Formula; Space group; Method; Result; experiment
ZnTe; R3m, no. 160; RPBE; "VRH shear modulus G 18.37 GPa; Hill-averaged Young's modulus 46.98 GPa; ΔE relative to the WZ phase -6.29 meV per atom; Poisson's ratio νH in the Hill approximation 0.279; aggregate compressional wave velocity VP 3.463 km s⁻¹; polycrystalline transverse sound velocity 1.917 km s⁻¹"; "ZnTe (F-43m): shear modulus 23.5 GPa, Poisson's ratio 0.3 (isotropic average of measured elastic constants), longitudinal speed of sound 3.8 km/s (298 K); ZnTe (zincblende, F-43m): Young's modulus 64 GPa (isotropic polycrystal average)"
Sn3Ge7; R3m, no. 160; PET-OMAD-S (machine-learned potential); "VRH shear modulus G 27.65 GPa; Hill-averaged Young's modulus 70.66 GPa; second-order elastic constant C11 93.09 GPa; second-order elastic constant C12 34.16 GPa; second-order elastic constant C13 29.86 GPa; second-order elastic constant C33 102.5 GPa"; -
Cs2GeI6; Fm-3m, no. 225; MACE-MPA-0+D3(BJ) (machine-learned potential); "VRH shear modulus G 3.67 GPa; Hill-averaged Young's modulus 10.00 GPa; second-order elastic constant C11 14.12 GPa; second-order elastic constant C12 11.04 GPa; second-order elastic constant C44 6.49 GPa; Poisson's ratio νH in the Hill approximation 0.362"; -
Al2NP; R3m; SevenNet-0 (machine-learned potential); "VRH shear modulus G 35.56 GPa; Hill-averaged Young's modulus 93.60 GPa; second-order elastic constant C11 108.0 GPa; second-order elastic constant C12 35.88 GPa; second-order elastic constant C13 81.88 GPa; second-order elastic constant C33 268.9 GPa"; -
Cd2ZnTe3; P3m1, no. 156; PBE; "VRH shear modulus G 15.75 GPa; Hill-averaged Young's modulus 41.48 GPa; second-order elastic constant C11 61.12 GPa; second-order elastic constant C12 26.51 GPa; second-order elastic constant C13 23.98 GPa"; -
Ga2PAs; Cm, no. 8; GFN1-xTB (tight binding); "VRH shear modulus G 33.04 GPa; Hill-averaged Young's modulus 84.32 GPa; Poisson's ratio νH in the Hill approximation 0.276; empirical Vickers hardness estimate 4.989 GPa; aggregate compressional wave velocity VP 4.930 km s⁻¹; polycrystalline transverse sound velocity 2.741 km s⁻¹"; -
Co9Ag; Amm2; EAM (force field); "VRH shear modulus G 55.83 GPa; Hill-averaged Young's modulus 151.3 GPa; Poisson's ratio νH in the Hill approximation 0.355; aggregate compressional wave velocity VP 5.267 km s⁻¹; polycrystalline transverse sound velocity 2.494 km s⁻¹; ΘD (elastic) 366.9 K"; -
Al4P2AsSb; Pmm2, no. 25; GFN1-xTB (tight binding); "VRH shear modulus G 28.23 GPa; Hill-averaged Young's modulus 74.53 GPa"; -
Zn2ZrGeO6; R3, no. 146; SevenNet-l3i5 (machine-learned potential); "VRH shear modulus G 75.57 GPa; Hill-averaged Young's modulus 198.6 GPa; second-order elastic constant C11 314.9 GPa; second-order elastic constant C12 151.9 GPa; second-order elastic constant C13 116.6 GPa; second-order elastic constant C33 229.7 GPa"; -
Cs2InScBr6; Fm-3m, no. 225; PBE; "VRH shear modulus G 5.71 GPa; Hill-averaged Young's modulus 15.66 GPa; second-order elastic constant C11 43.51 GPa; second-order elastic constant C12 8.81 GPa; second-order elastic constant C44 2.09 GPa"; -
pyrite-type ZnSe2; Pa-3; PET-MAD-S 1.6 (machine-learned potential); "VRH shear modulus G 34.50 GPa; Hill-averaged Young's modulus 87.57 GPa; second-order elastic constant C11 95.67 GPa; second-order elastic constant C12 46.99 GPa; second-order elastic constant C44 43.58 GPa"; -
In4P3As; I-42m, no. 121; PET-OMAD-S (machine-learned potential); "VRH shear modulus G 30.14 GPa; Hill-averaged Young's modulus 77.79 GPa; second-order elastic constant C11 87.42 GPa; second-order elastic constant C12 49.10 GPa; second-order elastic constant C13 49.05 GPa; second-order elastic constant C33 87.66 GPa"; -
InAlSb2; P-4m2; LDA; "VRH shear modulus G 26.67 GPa; Hill-averaged Young's modulus 68.43 GPa; structural energy difference relative to the P3m1 form -9.81 meV per atom; Poisson's ratio νH in the Hill approximation 0.283; empirical Vickers hardness estimate 4.027 GPa"; -
Pt3PdSi4; Pm, no. 6; PET-OMat-S (machine-learned potential); "VRH shear modulus G 40.40 GPa; Hill-averaged Young's modulus 112.2 GPa; Poisson's ratio νH in the Hill approximation 0.388; aggregate compressional wave velocity VP 4.497 km s⁻¹; polycrystalline transverse sound velocity 1.922 km s⁻¹; ΘD (elastic) 260.7 K"; -
NbV2Si6; C222, no. 21; MACE-MPA-0 (machine-learned potential); "VRH shear modulus G 145.8 GPa; Hill-averaged Young's modulus 354.1 GPa"; -
fcc Ni; -; PET-OMat-S (machine-learned potential); "VRH shear modulus G 92.99 GPa; Hill-averaged Young's modulus 242.6 GPa; second-order elastic constant C11 283.4 GPa; second-order elastic constant C12 168.1 GPa; second-order elastic constant C44 128.2 GPa; Poisson's ratio νH in the Hill approximation 0.304"; shear modulus 79 GPa (fcc, polycrystal), Young's modulus 210 GPa (fcc), C11 244 GPa (single crystal, 298 K), C12 147.3 GPa (single crystal, 293 K, adiabatic), C44 124.2 GPa (fcc), Poisson's ratio 0.31 (fcc, 298 K)
Sc6InAlN8; P-42m, no. 111; PET-OMAD-S (machine-learned potential); "VRH shear modulus G 47.28 GPa; Hill-averaged Young's modulus 128.0 GPa; second-order elastic constant C11 186.2 GPa; second-order elastic constant C12 123.5 GPa; second-order elastic constant C13 127.6 GPa; second-order elastic constant C33 181.8 GPa"; -
Al2PAs; P-4m2; PBE; "VRH shear modulus G 43.42 GPa; Hill-averaged Young's modulus 109.2 GPa; second-order elastic constant C11 141.4 GPa; second-order elastic constant C12 28.80 GPa; second-order elastic constant C13 54.83 GPa"; -
LiRhIn2; Fm-3m, no. 225; PET-MAD-S 1.6 (machine-learned potential); "VRH shear modulus G 39.17 GPa; Hill-averaged Young's modulus 103.4 GPa; second-order elastic constant C11 116.3 GPa; second-order elastic constant C12 85.14 GPa; second-order elastic constant C44 71.30 GPa; Poisson's ratio νH in the Hill approximation 0.320"; -
NbZrTi2O8; Imm2, no. 44; SevenNet-0 (machine-learned potential); "VRH shear modulus G 76.14 GPa; Hill-averaged Young's modulus 201.4 GPa; Poisson's ratio νH in the Hill approximation 0.323; aggregate compressional wave velocity VP 7.788 km s⁻¹; polycrystalline transverse sound velocity 3.986 km s⁻¹; ΘD (elastic) 584.3 K"; -
Cd3Ag2Cu7; P-4m2, no. 115; PET-OMat-S (machine-learned potential); "VRH shear modulus G 29.13 GPa; Hill-averaged Young's modulus 79.73 GPa; second-order elastic constant C11 118.2 GPa; second-order elastic constant C12 96.50 GPa; second-order elastic constant C13 89.14 GPa; second-order elastic constant C33 124.6 GPa"; -
Sc3CoBC3; Cm, no. 8; PET-OMat-S (machine-learned potential); "VRH shear modulus G 100.7 GPa; Hill-averaged Young's modulus 250.7 GPa"; -
InGaS2; R3m, no. 160; PET-MAD-S 1.6+D3(BJ) (machine-learned potential); "VRH shear modulus G 20.43 GPa; Hill-averaged Young's modulus 51.40 GPa; second-order elastic constant C11 95.55 GPa; second-order elastic constant C12 31.23 GPa; second-order elastic constant C13 13.10 GPa; second-order elastic constant C33 43.32 GPa"; -
Hf2Zr4CN5; P3m1, no. 156; SevenNet-0 (machine-learned potential); "VRH shear modulus G 106.0 GPa; Hill-averaged Young's modulus 279.7 GPa; second-order elastic constant C11 395.2 GPa; second-order elastic constant C12 183.4 GPa; second-order elastic constant C13 198.2 GPa; second-order elastic constant C33 369.4 GPa"; -